Compound; Symmetry; System; Functional; Remark; Result; measured
orthorhombic VIr; -; [010] axis strained uniaxially by -1.2%; SG4; -; atomic volume 13.3 A^3/atom; unstrained VIr (Cmmm): volume 13.67 Å³/atom (diffraction)
intermetallic TiMo₃; Cmcm, No. 63; at the lattice parameters of TiV₃; LDA; -; average DOS within approximately ±0.2 eV of the Fermi level 0.657 states/eV per atom; -
Mo₂SbP; Pmn2₁, No. 31; -; PET-MAD-S 1.6 (machine-learned potential); without LO-TO splitting; maximum zone-center phonon frequency (no LO-TO splitting) 377 cm^-1; -
intermetallic Ti₃MoAl₂; P-3m1, No. 164; -; EAM (force field); -; "C44 24.77 GPa; Poisson's ratio (Voigt–Reuss–Hill average) 0.365; polycrystalline longitudinal sound velocity 5.612 km s⁻¹; polycrystalline transverse sound velocity 2.587 km s⁻¹; Debye temperature from elastic wave velocities 333.0 K"; -
In₂Al₄AsP₃Sb₂; C2, No. 5; -; revPBE0; -; calculated lowest direct bandgap 1.863 eV; -
InAl₂BN₄; P-42m, No. 111; (001)-plane biaxial strain: +2%; PBEsol+D3(BJ); -; "strain energy 7.733 meV atom⁻¹; mean in-plane stress σ∥ (positive = tensile) 5.883 GPa"; -
indium bismuth nitride (In₄BiN₃); P-43m, No. 215; -; GFN1-xTB (tight binding); -; atomic volume 22.7 A^3/atom; -
In4Al3N7; R3m; -; optB86b-vdW; -; effective mass of electrons 0.10 mₑ; -